Relaxed structures from a DFT study of Pt on Ge's site in GeSe2 (I-42d)

They can include metastable forms and reference structures, such as a clean host or a free molecule. Learned potentials proposed many of the starting structures, and made any amorphous part.

A periodic cell (Ge15PtSe32, charge +1, net moment 1 μB), relaxed in HSE06 with forces of up to 0.10 eV/Å left:
48
Lattice="-11.5864 0 0 0 -11.5864 0 -5.7932 -5.7932 9.6418" pbc="T T T"
Ge -5.786 -11.579 0.029
Ge -5.8 -5.802 0.011
Se -10.192 -10.139 1.045
Se -1.397 -1.416 1.039
Se -7.212 -7.267 1.215
Se -1.434 -7.253 1.161
Se -10.179 -4.347 1.166
Se -4.391 -4.334 1.209
Se -7.229 -1.412 1.239
Se -4.36 -10.177 1.277
Ge -11.597 -2.878 2.347
Ge -11.596 -8.702 2.363
Ge -5.771 -8.673 2.445
Ge -5.815 -2.896 2.424
Se -10.157 -13.021 3.545
Se -10.105 -7.293 3.531
Se -13.071 -4.306 3.524
Se -4.335 -13.081 3.63
Se -12.997 -10.154 3.582
Se -4.297 -7.263 3.629
Se -7.256 -4.316 3.632
Se -7.216 -10.088 3.673
Ge -14.42 -8.699 4.804
Ge -8.679 -8.657 4.846
Ge -8.749 -2.887 4.779
Ge -2.91 -2.936 4.835
Se -13.069 -13.07 6.03
Se -7.317 -13.088 6.045
Se -10.114 -10.123 6.016
Se -4.284 -10.106 6.024
Se -12.973 -7.25 5.991
Se -10.213 -4.328 5.955
Se -7.299 -7.148 6.062
Se -4.307 -4.421 6.06
Ge -14.478 -11.598 7.224
Ge -8.708 -11.581 7.23
Ge -14.375 -5.816 7.237
Ge -8.805 -5.731 7.222
Se -15.956 -13.028 8.392
Se -10.139 -13.008 8.444
Se -13.038 -10.181 8.443
Se -7.237 -10.149 8.401
Se -12.993 -15.928 8.455
Se -10.133 -7.225 8.472
Se -7.466 -15.877 8.609
Se -15.681 -7.246 8.637
Pt -5.793 -5.772 9.422
Ge -5.802 -11.59 9.594

A periodic cell (Ge15PtSe32), relaxed in HSE06:
48
Lattice="-11.5864 0 0 0 -11.5864 0 -5.7932 -5.7932 9.6418" pbc="T T T"
Ge -5.789 -11.581 0.047
Ge -5.797 -5.795 0.024
Se -10.278 -10.196 1.025
Se -1.323 -1.377 1.045
Se -7.224 -7.255 1.221
Se -1.45 -7.21 1.199
Se -10.145 -4.389 1.199
Se -4.356 -4.353 1.219
Se -4.372 -10.162 1.294
Se -7.201 -1.448 1.262
Ge -11.613 -8.721 2.326
Ge -11.572 -2.873 2.317
Ge -5.764 -2.896 2.442
Ge -5.805 -8.692 2.452
Se -10.117 -13.039 3.524
Se -10.139 -7.315 3.543
Se -13.04 -4.279 3.546
Se -13.032 -10.132 3.577
Se -4.337 -7.272 3.636
Se -7.222 -4.311 3.641
Se -4.299 -13.081 3.654
Se -7.269 -10.092 3.674
Ge -14.442 -8.692 4.816
Ge -8.733 -2.892 4.785
Ge -8.708 -8.657 4.868
Ge -14.465 -2.934 4.873
Se -10.204 -4.356 5.91
Se -7.305 -13.075 6.041
Se -4.291 -10.126 6.027
Se -12.984 -7.242 5.974
Se -13.032 -13.062 6.062
Se -10.136 -10.124 6.053
Se -7.31 -7.149 6.066
Se -4.281 -4.425 6.084
Ge -14.473 -11.597 7.233
Ge -8.703 -11.585 7.234
Ge -8.765 -5.674 7.244
Ge -14.418 -5.883 7.285
Se -13.001 -15.965 8.445
Se -15.944 -13.026 8.408
Se -7.223 -10.158 8.399
Se -10.131 -13.007 8.465
Se -13.039 -10.171 8.457
Se -10.129 -7.18 8.459
Se -7.534 -15.792 8.63
Se -15.647 -7.296 8.716
Pt -5.835 -5.769 9.264
Ge -5.795 -11.592 9.615

A periodic cell (Ge15PtSe32, charge -1, net moment 1 μB), relaxed in HSE06:
48
Lattice="-11.5864 0 0 0 -11.5864 0 -5.7932 -5.7932 9.6418" pbc="T T T"
Ge -5.789 -5.799 0.04
Ge -5.769 -11.592 0.069
Se -10.131 -10.057 0.936
Se -1.447 -1.519 0.969
Se -7.221 -7.255 1.235
Se -1.419 -7.216 1.213
Se -10.176 -4.391 1.217
Se -4.35 -4.36 1.24
Se -4.367 -10.143 1.305
Se -7.179 -1.448 1.308
Ge -11.52 -8.73 2.281
Ge -11.664 -2.884 2.294
Ge -5.807 -8.696 2.473
Ge -5.755 -2.91 2.478
Se -10.161 -13.071 3.501
Se -12.994 -10.132 3.516
Se -10.159 -7.288 3.598
Se -4.321 -7.279 3.642
Se -13.022 -4.328 3.616
Se -7.238 -4.324 3.649
Se -4.306 -13.113 3.72
Se -7.269 -10.08 3.71
Ge -14.387 -8.699 4.782
Ge -8.764 -2.903 4.781
Ge -8.71 -8.63 4.889
Ge -14.458 -2.978 4.912
Se -7.323 -13.06 5.996
Se -4.248 -10.131 5.989
Se -12.972 -7.239 5.972
Se -10.174 -4.372 5.966
Se -13.022 -13.076 6.077
Se -10.14 -10.119 6.058
Se -7.294 -7.175 6.111
Se -4.272 -4.436 6.152
Ge -14.456 -11.592 7.229
Ge -8.706 -11.59 7.222
Ge -14.417 -5.928 7.341
Ge -8.72 -5.68 7.319
Se -12.967 -15.989 8.445
Se -15.936 -13.015 8.391
Se -7.222 -10.169 8.38
Se -10.159 -7.2 8.445
Se -10.121 -13.008 8.479
Se -13.033 -10.17 8.477
Se -7.526 -15.842 8.728
Se -15.601 -7.345 8.768
Pt -5.781 -5.806 9.394
Ge -5.795 -11.595 9.611

A periodic cell (Ge15PtSe32, charge -2), relaxed in HSE06:
48
Lattice="-11.5864 0 0 0 -11.5864 0 -5.7932 -5.7932 9.6418" pbc="T T T"
Ge -5.756 -11.582 0.046
Ge -5.79 -5.787 0.004
Pt -11.571 -0.044 0.001
Se -10.07 -9.871 0.779
Se -1.548 -1.703 0.882
Se -7.215 -7.237 1.21
Se -1.404 -7.204 1.241
Se -10.203 -4.397 1.239
Se -4.355 -4.353 1.215
Se -4.358 -10.105 1.261
Se -7.161 -1.424 1.311
Ge -11.463 -8.742 2.244
Ge -11.743 -2.901 2.281
Ge -5.814 -8.692 2.452
Ge -5.751 -2.909 2.47
Se -10.198 -13.099 3.487
Se -12.982 -10.125 3.486
Se -10.189 -7.269 3.639
Se -4.327 -7.266 3.613
Se -7.244 -4.335 3.613
Se -4.309 -13.138 3.741
Se -7.285 -10.064 3.694
Se -13.005 -4.363 3.695
Ge -14.374 -8.686 4.74
Ge -8.774 -2.916 4.752
Ge -8.703 -8.601 4.886
Ge -14.466 -3.007 4.942
Se -7.33 -13.058 5.942
Se -4.247 -10.105 5.946
Se -13.016 -7.22 5.982
Se -10.106 -4.393 6.005
Se -13.047 -13.05 6.067
Se -10.113 -10.118 6.052
Se -7.269 -7.197 6.138
Se -4.285 -4.426 6.211
Ge -14.473 -11.551 7.214
Ge -8.69 -11.607 7.205
Ge -14.475 -5.964 7.413
Ge -8.643 -5.678 7.395
Se -7.203 -10.187 8.349
Se -12.976 -15.996 8.431
Se -15.893 -13.002 8.4
Se -10.176 -7.203 8.406
Se -10.114 -13.015 8.468
Se -13.029 -10.135 8.458
Se -7.49 -15.869 8.832
Se -15.64 -7.368 8.836
Ge -5.791 -11.607 9.613

A periodic cell (Ge15PtSe32, charge -3, net moment 1 μB), relaxed in HSE06:
48
Lattice="-11.5864 0 0 0 -11.5864 0 -5.7932 -5.7932 9.6418" pbc="T T T"
Ge -5.776 -5.685 0.036
Se -10.205 -10.144 1.003
Se -1.316 -1.312 1.028
Se -4.342 -9.995 1.115
Se -1.401 -7.227 1.13
Se -7.242 -7.175 1.161
Se -10.177 -4.417 1.251
Se -4.303 -4.315 1.262
Se -7.082 -1.383 1.251
Ge -11.536 -8.754 2.247
Ge -11.657 -2.797 2.286
Ge -5.844 -8.668 2.36
Ge -5.609 -2.734 2.495
Se -10.019 -13.017 3.4
Se -13.063 -10.1 3.479
Se -4.13 -12.956 3.619
Se -7.3 -10.069 3.593
Se -10.215 -7.278 3.584
Se -4.371 -7.257 3.552
Se -7.083 -4.2 3.653
Se -12.967 -4.141 3.65
Ge -2.854 -8.656 4.727
Ge -8.707 -2.849 4.73
Ge -8.714 -8.612 4.806
Ge -14.557 -14.556 5.141
Se -13.082 -7.081 5.808
Se -10.173 -4.361 5.794
Se -12.966 -12.799 5.912
Se -7.3 -13.019 6.013
Se -10.119 -10.099 6.01
Se -4.264 -10.03 6.018
Se -7.272 -7.151 5.991
Se -4.832 -4.831 6.975
Ge -14.383 -11.488 7.183
Ge -8.672 -11.526 7.213
Ge -8.757 -5.684 7.168
Ge -14.521 -6.089 7.435
Se -13.026 -16.035 8.349
Se -15.871 -12.958 8.313
Se -10.212 -7.199 8.28
Se -7.182 -10.12 8.387
Se -10.109 -12.912 8.474
Se -13.044 -10.045 8.518
Se -7.613 -15.912 8.622
Se -15.528 -7.537 8.929
Pt -5.743 -5.896 9
Ge -11.518 -17.333 9.589
Ge -17.333 -11.584 9.587

A periodic cell (Ge15PtSe32, charge -4), relaxed in HSE06:
48
Lattice="-11.5864 0 0 0 -11.5864 0 -5.7932 -5.7932 9.6418" pbc="T T T"
Ge -11.566 -5.755 0.003
Ge -5.801 -0.056 0.02
Pt -11.603 -11.595 0.82
Se -9.973 -9.744 0.814
Se -1.658 -1.825 0.902
Se -7.209 -7.269 1.142
Se -4.392 -10.175 1.242
Se -1.38 -7.159 1.24
Se -4.365 -4.375 1.238
Se -10.205 -4.39 1.317
Se -7.195 -1.487 1.298
Ge -11.408 -8.662 2.244
Ge -11.784 -2.892 2.317
Ge -5.789 -8.668 2.43
Ge -5.793 -2.965 2.512
Se -12.832 -10.444 2.715
Se -10.405 -12.657 2.763
Se -7.303 -10.085 3.582
Se -4.289 -13.124 3.665
Se -4.416 -7.289 3.699
Se -7.19 -4.323 3.763
Se -10.309 -7.284 3.851
Se -12.851 -4.31 3.916
Ge -14.243 -8.793 4.554
Ge -8.887 -14.35 4.727
Ge -8.704 -8.681 4.872
Ge -14.467 -14.525 4.954
Se -13.077 -12.938 6.044
Se -10.049 -10.282 5.99
Se -4.257 -9.975 5.997
Se -13.223 -7.201 6.05
Se -7.204 -13.195 6.136
Se -9.993 -4.525 6.115
Se -7.259 -7.368 6.172
Se -4.336 -4.26 6.242
Ge -8.568 -11.678 7.213
Ge -14.505 -11.434 7.199
Ge -14.628 -5.895 7.436
Ge -8.581 -5.798 7.426
Se -13.008 -16.019 8.436
Se -15.839 -12.919 8.445
Se -7.218 -10.155 8.397
Se -12.96 -10.094 8.427
Se -10.1 -13.017 8.458
Se -10.151 -7.283 8.498
Se -7.088 -16.098 8.628
Se -16.017 -7.145 8.75
Ge -11.57 -11.581 9.625

A periodic cell (Ge15PtSe32, net moment 2 μB), relaxed in HSE06:
48
Lattice="-11.5864 0 0 0 -11.5864 0 -5.7932 -5.7932 9.6418" pbc="T T T"
Ge -5.8 -5.793 0.001
Ge -5.792 -11.583 0.051
Se -10.118 -9.954 0.931
Se -1.476 -1.593 0.97
Se -7.205 -7.253 1.218
Se -1.425 -7.214 1.188
Se -10.18 -4.374 1.182
Se -4.385 -4.345 1.215
Se -4.359 -10.168 1.282
Se -7.221 -1.429 1.268
Ge -11.529 -8.664 2.327
Ge -11.666 -2.936 2.333
Ge -5.777 -8.677 2.447
Ge -5.802 -2.905 2.442
Se -10.201 -13.07 3.51
Se -12.966 -10.116 3.535
Se -4.293 -7.253 3.607
Se -10.147 -7.229 3.61
Se -13.049 -4.371 3.62
Se -7.268 -4.326 3.625
Se -4.324 -13.099 3.653
Se -7.233 -10.062 3.689
Ge -14.403 -8.693 4.773
Ge -8.76 -2.887 4.77
Ge -8.697 -8.622 4.855
Ge -14.488 -2.965 4.858
Se -13.053 -13.079 6.035
Se -7.325 -13.048 5.986
Se -10.127 -10.109 6.018
Se -4.26 -10.127 5.972
Se -12.996 -7.25 6.01
Se -10.161 -4.331 6.008
Se -7.293 -7.169 6.096
Se -4.295 -4.419 6.111
Ge -14.471 -11.597 7.206
Ge -8.711 -11.575 7.208
Ge -14.422 -5.864 7.306
Ge -8.736 -5.715 7.298
Se -12.988 -15.951 8.445
Se -15.963 -13.018 8.364
Se -10.136 -13.003 8.439
Se -13.046 -10.169 8.438
Se -7.231 -10.149 8.37
Se -10.157 -7.206 8.458
Se -7.405 -15.892 8.67
Se -15.739 -7.266 8.683
Ge -5.804 -11.586 9.585
Pt -5.79 -5.793 9.613

A periodic cell (Ge15PtSe32, charge +2), relaxed in HSE06:
48
Lattice="-11.5864 0 0 0 -11.5864 0 -5.7932 -5.7932 9.6418" pbc="T T T"
Ge -5.807 -5.81 0
Se -10.145 -10.099 1.031
Se -1.424 -1.41 1.015
Se -7.2 -7.282 1.22
Se -1.442 -7.262 1.187
Se -10.183 -4.354 1.202
Se -4.416 -4.321 1.195
Se -7.261 -1.337 1.244
Se -4.325 -10.213 1.27
Ge -11.587 -8.691 2.383
Ge -5.735 -8.667 2.437
Ge -11.616 -2.881 2.351
Ge -5.852 -2.903 2.403
Se -10.076 -7.305 3.548
Se -13.112 -4.293 3.521
Se -4.394 -13.07 3.625
Se -10.18 -13.023 3.565
Se -12.969 -10.165 3.607
Se -4.258 -7.261 3.614
Se -7.295 -4.325 3.601
Se -7.153 -10.101 3.68
Ge -14.41 -8.707 4.813
Ge -8.641 -8.682 4.843
Ge -8.764 -2.9 4.787
Ge -2.959 -2.922 4.827
Se -10.242 -4.355 5.941
Se -13.11 -13.067 6.024
Se -10.079 -10.158 5.997
Se -12.954 -7.252 5.999
Se -7.31 -13.176 6.113
Se -4.3 -10.063 6.063
Se -7.271 -7.149 6.063
Se -4.341 -4.446 6.051
Ge -14.499 -11.584 7.236
Ge -8.692 -11.606 7.246
Ge -14.352 -5.789 7.198
Ge -8.817 -5.757 7.181
Se -12.988 -15.894 8.427
Se -15.963 -13.022 8.412
Se -10.149 -13.022 8.441
Se -13.034 -10.178 8.437
Se -7.232 -10.164 8.419
Se -10.123 -7.239 8.467
Se -7.535 -15.917 8.695
Se -15.537 -7.17 8.805
Pt -5.774 -5.752 9.481
Ge -11.573 -17.355 9.627
Ge -5.804 -11.594 9.63

A periodic cell (Ge15PtSe32, charge -2, net moment 2 μB), relaxed in HSE06:
48
Lattice="-11.5864 0 0 0 -11.5864 0 -5.7932 -5.7932 9.6418" pbc="T T T"
Ge -5.767 -11.591 0.037
Ge -11.588 -5.806 0.019
Ge -5.789 -5.805 0.035
Se -10.171 -10.196 1.095
Se -1.419 -1.401 1.075
Se -7.211 -7.272 1.229
Se -10.212 -4.351 1.248
Se -4.36 -4.353 1.233
Se -4.36 -10.155 1.292
Se -1.38 -7.253 1.26
Se -7.181 -1.45 1.278
Ge -11.471 -8.774 2.34
Ge -11.706 -2.821 2.322
Ge -5.797 -8.712 2.476
Ge -5.767 -2.901 2.476
Se -10.135 -13.042 3.497
Se -13.015 -10.143 3.541
Se -10.141 -7.272 3.64
Se -13.015 -4.324 3.641
Se -4.324 -13.106 3.726
Se -7.256 -10.096 3.712
Se -4.336 -7.283 3.658
Se -7.236 -4.322 3.654
Ge -14.393 -8.708 4.791
Ge -8.775 -2.892 4.77
Ge -8.683 -8.623 4.894
Ge -14.477 -2.987 4.91
Se -12.953 -7.214 5.889
Se -10.2 -4.399 5.877
Se -7.332 -13.047 5.991
Se -4.254 -10.146 6.005
Se -13.046 -13.076 6.078
Se -10.115 -10.113 6.07
Se -7.288 -7.195 6.16
Se -4.268 -4.423 6.19
Ge -8.695 -11.588 7.245
Ge -14.472 -11.605 7.252
Ge -14.395 -5.953 7.307
Ge -8.735 -5.644 7.278
Se -12.967 -15.989 8.425
Se -15.932 -13.026 8.444
Se -7.227 -10.171 8.43
Se -10.157 -7.188 8.414
Se -10.109 -13.02 8.493
Se -13.042 -10.172 8.482
Se -7.522 -15.779 8.572
Se -15.6 -7.384 8.63
Pt -5.786 -5.798 9.206

A periodic cell (Ge15PtSe32, charge -2), relaxed in HSE06 with forces of up to 0.12 eV/Å left:
48
Lattice="-11.5864 0 0 0 -11.5864 0 -5.7932 -5.7932 9.6418" pbc="T T T"
Ge -5.785 -5.799 0.019
Ge -5.774 -11.592 0.063
Se -10.059 -9.869 0.783
Se -1.53 -1.696 0.828
Se -7.212 -7.247 1.224
Se -1.392 -7.209 1.228
Se -10.2 -4.396 1.229
Se -4.359 -4.368 1.239
Se -4.383 -10.142 1.308
Se -7.176 -1.461 1.299
Ge -11.45 -8.742 2.24
Ge -11.739 -2.884 2.254
Ge -5.817 -8.692 2.481
Ge -5.755 -2.913 2.481
Se -10.201 -13.089 3.465
Se -12.974 -10.128 3.47
Se -4.31 -7.266 3.613
Se -7.253 -4.336 3.622
Se -4.318 -13.132 3.746
Se -7.274 -10.064 3.733
Se -10.19 -7.275 3.653
Se -13.004 -4.348 3.666
Ge -14.352 -8.686 4.732
Ge -8.789 -2.911 4.741
Ge -8.714 -8.607 4.906
Ge -14.459 -3.001 4.927
Se -7.344 -13.068 5.945
Se -4.223 -10.092 5.948
Se -13.002 -7.213 5.976
Se -10.123 -4.378 5.998
Se -13.038 -13.055 6.062
Se -10.129 -10.131 6.058
Se -7.296 -7.188 6.153
Se -4.267 -4.428 6.196
Ge -14.458 -11.552 7.208
Ge -8.703 -11.621 7.209
Ge -14.461 -5.959 7.405
Ge -8.662 -5.653 7.4
Se -12.971 -15.993 8.441
Se -15.903 -12.993 8.373
Se -7.227 -10.195 8.358
Se -10.173 -7.191 8.423
Se -10.116 -13.03 8.483
Se -13.026 -10.149 8.475
Se -7.484 -15.846 8.816
Se -15.636 -7.356 8.825
Ge -5.788 -11.602 9.602
Pt -17.355 -5.816 9.623

A periodic cell (Ge15PtSe32, charge +1, net moment 1 μB), relaxed in HSE06:
48
Lattice="-11.5864 0 0 0 -11.5864 0 -5.7932 -5.7932 9.6418" pbc="T T T"
Ge -5.79 -11.578 0.035
Ge -5.804 -5.8 0.006
Se -10.124 -9.917 0.902
Se -1.456 -1.608 0.929
Se -7.208 -7.266 1.216
Se -1.445 -7.224 1.181
Se -10.159 -4.37 1.183
Se -4.389 -4.343 1.206
Se -4.341 -10.19 1.279
Se -7.243 -1.403 1.251
Ge -11.648 -2.957 2.347
Ge -5.765 -8.679 2.433
Ge -11.548 -8.636 2.355
Ge -5.821 -2.908 2.416
Se -10.217 -13.068 3.532
Se -4.329 -13.1 3.618
Se -12.946 -10.12 3.562
Se -4.284 -7.267 3.608
Se -10.136 -7.227 3.618
Se -13.071 -4.367 3.606
Se -7.28 -4.315 3.619
Se -7.232 -10.065 3.668
Ge -14.408 -8.704 4.792
Ge -2.923 -2.959 4.848
Ge -8.761 -2.883 4.785
Ge -8.683 -8.63 4.858
Se -13.062 -13.086 6.024
Se -7.314 -13.075 6.024
Se -10.121 -10.113 6.015
Se -4.277 -10.123 5.997
Se -12.982 -7.261 6.021
Se -10.179 -4.333 6.003
Se -7.274 -7.159 6.086
Se -4.317 -4.434 6.091
Ge -14.476 -11.61 7.206
Ge -8.707 -11.571 7.215
Ge -14.398 -5.836 7.271
Ge -8.752 -5.732 7.268
Se -12.986 -15.933 8.437
Se -15.985 -13.022 8.369
Se -10.132 -12.997 8.44
Se -13.052 -10.187 8.437
Se -7.216 -10.143 8.378
Se -10.144 -7.213 8.464
Se -7.43 -15.901 8.702
Se -15.687 -7.226 8.75
Pt -5.78 -17.364 9.621
Ge -5.804 -11.583 9.607

A periodic cell (Ge15PtSe32, charge +2), relaxed in DD-RSH-CAM:
48
Lattice="-11.5864 0 0 0 -11.5864 0 -5.7932 -5.7932 9.6418" pbc="T T T"
Se -1.367 -1.479 1.028
Se -10.175 -10.074 1.093
Se -1.446 -7.313 1.139
Se -7.211 -7.26 1.188
Se -10.17 -4.372 1.185
Se -4.419 -4.326 1.153
Se -7.256 -1.372 1.197
Se -4.332 -10.188 1.254
Ge -11.606 -8.669 2.442
Ge -5.756 -8.658 2.4
Ge -11.59 -2.931 2.392
Ge -5.851 -2.901 2.365
Se -13.085 -4.349 3.546
Se -4.347 -13.089 3.561
Se -10.17 -13.042 3.566
Se -12.992 -10.148 3.632
Se -7.208 -10.066 3.633
Se -4.277 -7.256 3.585
Se -10.109 -7.247 3.575
Se -7.276 -4.308 3.6
Ge -8.72 -14.458 4.796
Ge -14.458 -8.705 4.816
Ge -8.653 -8.637 4.844
Ge -2.961 -2.957 4.8
Se -13.118 -13.096 5.999
Se -7.279 -13.066 6.041
Se -10.089 -10.108 6.003
Se -4.331 -10.116 6.015
Se -12.995 -7.272 6.02
Se -10.162 -4.31 6.007
Se -7.251 -7.14 6.051
Se -4.346 -4.434 6.055
Ge -14.517 -11.615 7.199
Ge -8.697 -11.575 7.219
Ge -14.38 -5.791 7.222
Ge -8.748 -5.735 7.233
Se -12.994 -15.909 8.43
Se -15.992 -13.035 8.388
Se -10.144 -13.009 8.404
Se -13.06 -10.189 8.384
Se -7.245 -10.15 8.431
Se -10.102 -7.206 8.47
Se -7.348 -15.922 8.655
Se -15.672 -7.215 8.687
Ge -11.572 -17.353 9.639
Ge -11.612 -11.596 9.598
Ge -5.813 -11.597 9.614
Pt -17.313 -5.78 9.55

A periodic cell (Ge15PtSe32, charge +1, net moment 1 μB), relaxed in DD-RSH-CAM:
48
Lattice="-11.5864 0 0 0 -11.5864 0 -5.7932 -5.7932 9.6418" pbc="T T T"
Ge -5.792 -11.577 0.043
Ge -5.802 -5.8 0.015
Se -10.207 -10.157 1.041
Se -1.386 -1.397 1.038
Se -7.21 -7.264 1.222
Se -1.435 -7.254 1.165
Se -10.172 -4.346 1.167
Se -4.386 -4.339 1.212
Se -7.235 -1.413 1.246
Se -4.349 -10.183 1.278
Ge -11.596 -2.877 2.337
Ge -11.596 -8.706 2.357
Ge -5.766 -8.679 2.437
Ge -5.815 -2.898 2.417
Se -10.155 -13.035 3.544
Se -10.106 -7.3 3.529
Se -13.075 -4.29 3.523
Se -4.341 -13.078 3.621
Se -12.999 -10.138 3.589
Se -4.295 -7.265 3.615
Se -7.263 -4.31 3.624
Se -7.21 -10.084 3.674
Ge -14.429 -8.695 4.81
Ge -8.682 -8.664 4.844
Ge -8.746 -2.887 4.788
Ge -2.915 -2.923 4.833
Se -13.059 -13.076 6.031
Se -7.314 -13.083 6.045
Se -10.123 -10.118 6.019
Se -4.285 -10.113 6.024
Se -12.969 -7.25 5.987
Se -10.21 -4.333 5.956
Se -7.307 -7.148 6.055
Se -4.29 -4.425 6.06
Ge -14.478 -11.606 7.217
Ge -8.711 -11.578 7.222
Ge -14.375 -5.828 7.24
Ge -8.798 -5.727 7.224
Se -15.958 -13.019 8.397
Se -10.139 -12.997 8.445
Se -13.042 -10.19 8.438
Se -7.237 -10.159 8.401
Se -12.994 -15.939 8.452
Se -10.136 -7.204 8.476
Se -7.468 -15.88 8.622
Se -15.677 -7.242 8.651
Pt -5.795 -5.774 9.407
Ge -5.803 -11.588 9.604

A periodic cell (Ge15PtSe32), relaxed in DD-RSH-CAM with forces of up to 0.12 eV/Å left:
48
Lattice="-11.5864 0 0 0 -11.5864 0 -5.7932 -5.7932 9.6418" pbc="T T T"
Ge -5.796 -5.797 0.026
Ge -5.784 -11.582 0.053
Se -10.283 -10.22 1.037
Se -1.324 -1.367 1.045
Se -7.221 -7.254 1.221
Se -1.45 -7.215 1.197
Se -10.154 -4.385 1.196
Se -4.362 -4.352 1.218
Se -4.384 -10.152 1.299
Se -7.189 -1.449 1.268
Ge -11.63 -8.739 2.322
Ge -11.555 -2.849 2.315
Ge -5.76 -2.899 2.448
Ge -5.812 -8.688 2.462
Se -10.102 -13.03 3.533
Se -10.137 -7.338 3.516
Se -13.039 -4.258 3.517
Se -13.046 -10.14 3.579
Se -4.343 -7.275 3.649
Se -7.219 -4.307 3.649
Se -4.306 -13.082 3.666
Se -7.269 -10.092 3.681
Ge -14.443 -8.693 4.818
Ge -8.731 -2.894 4.792
Ge -8.711 -8.658 4.866
Ge -14.46 -2.932 4.868
Se -10.208 -4.351 5.913
Se -7.309 -13.07 6.041
Se -4.287 -10.126 6.033
Se -12.981 -7.248 5.971
Se -13.038 -13.062 6.063
Se -10.131 -10.123 6.055
Se -7.318 -7.146 6.062
Se -4.272 -4.43 6.073
Ge -14.469 -11.594 7.236
Ge -8.704 -11.585 7.236
Ge -8.779 -5.68 7.242
Ge -14.399 -5.875 7.276
Se -15.94 -13.017 8.413
Se -7.225 -10.161 8.405
Se -12.993 -15.966 8.454
Se -10.133 -13.002 8.463
Se -13.035 -10.174 8.458
Se -10.139 -7.184 8.457
Se -7.546 -15.804 8.618
Se -15.628 -7.286 8.699
Pt -5.831 -5.773 9.253
Ge -5.798 -11.594 9.617

A periodic cell (Ge15PtSe32, charge -1, net moment 1 μB), relaxed in DD-RSH-CAM with forces of up to 0.10 eV/Å left:
48
Lattice="-11.5864 0 0 0 -11.5864 0 -5.7932 -5.7932 9.6418" pbc="T T T"
Ge -5.787 -5.8 0.042
Ge -5.762 -11.593 0.062
Se -10.141 -10.063 0.944
Se -1.437 -1.51 0.976
Se -7.22 -7.256 1.232
Se -1.416 -7.214 1.214
Se -10.188 -4.391 1.219
Se -4.356 -4.356 1.24
Se -4.377 -10.142 1.306
Se -7.168 -1.441 1.306
Ge -11.522 -8.73 2.28
Ge -11.665 -2.881 2.296
Ge -5.807 -8.691 2.474
Ge -5.755 -2.907 2.477
Se -10.164 -13.071 3.505
Se -12.988 -10.131 3.518
Se -10.156 -7.298 3.595
Se -4.321 -7.281 3.646
Se -13.021 -4.321 3.617
Se -7.235 -4.319 3.646
Se -4.302 -13.123 3.723
Se -7.271 -10.074 3.704
Ge -14.387 -8.702 4.777
Ge -8.763 -2.902 4.774
Ge -8.706 -8.631 4.89
Ge -14.456 -2.981 4.918
Se -7.332 -13.062 5.996
Se -4.241 -10.131 5.986
Se -12.99 -7.241 5.979
Se -10.159 -4.372 5.966
Se -13.028 -13.072 6.077
Se -10.134 -10.12 6.055
Se -7.3 -7.174 6.113
Se -4.277 -4.439 6.146
Ge -14.455 -11.588 7.23
Ge -8.707 -11.591 7.222
Ge -14.425 -5.922 7.344
Ge -8.718 -5.681 7.325
Se -12.969 -15.996 8.45
Se -15.933 -13.008 8.391
Se -7.221 -10.176 8.378
Se -10.156 -7.204 8.442
Se -10.118 -13.003 8.481
Se -13.033 -10.175 8.484
Se -7.526 -15.842 8.727
Se -15.599 -7.348 8.758
Pt -5.778 -5.808 9.383
Ge -5.796 -11.597 9.61

A periodic cell (Ge15PtSe32, charge -2), relaxed in DD-RSH-CAM:
48
Lattice="-11.5864 0 0 0 -11.5864 0 -5.7932 -5.7932 9.6418" pbc="T T T"
Ge -5.786 -5.788 0.01
Pt -11.572 -0.038 0.005
Ge -5.76 -11.586 0.061
Se -10.071 -9.863 0.789
Se -1.546 -1.716 0.868
Se -7.212 -7.239 1.208
Se -1.403 -7.203 1.232
Se -10.196 -4.4 1.238
Se -4.356 -4.354 1.218
Se -4.366 -10.118 1.283
Se -7.165 -1.435 1.313
Ge -11.463 -8.734 2.24
Ge -11.738 -2.9 2.266
Ge -5.814 -8.687 2.454
Ge -5.751 -2.912 2.469
Se -10.2 -13.114 3.488
Se -12.979 -10.11 3.484
Se -10.19 -7.276 3.645
Se -4.32 -7.271 3.61
Se -7.245 -4.33 3.614
Se -4.308 -13.152 3.744
Se -7.28 -10.051 3.7
Se -13.004 -4.346 3.689
Ge -14.37 -8.68 4.747
Ge -8.774 -2.918 4.758
Ge -8.707 -8.602 4.895
Ge -14.463 -3.008 4.951
Se -7.328 -13.062 5.942
Se -4.243 -10.105 5.939
Se -10.121 -10.121 6.048
Se -13.01 -7.218 5.987
Se -10.111 -4.392 6.001
Se -13.038 -13.055 6.068
Se -7.279 -7.194 6.143
Se -4.289 -4.427 6.207
Ge -14.468 -11.553 7.2
Ge -8.691 -11.608 7.192
Ge -14.477 -5.961 7.405
Ge -8.651 -5.673 7.393
Se -7.213 -10.198 8.349
Se -12.972 -16.012 8.432
Se -15.899 -12.984 8.389
Se -10.177 -7.193 8.414
Se -10.113 -13.004 8.464
Se -13.03 -10.152 8.457
Se -7.493 -15.873 8.821
Se -15.628 -7.352 8.841
Ge -5.79 -11.6 9.614
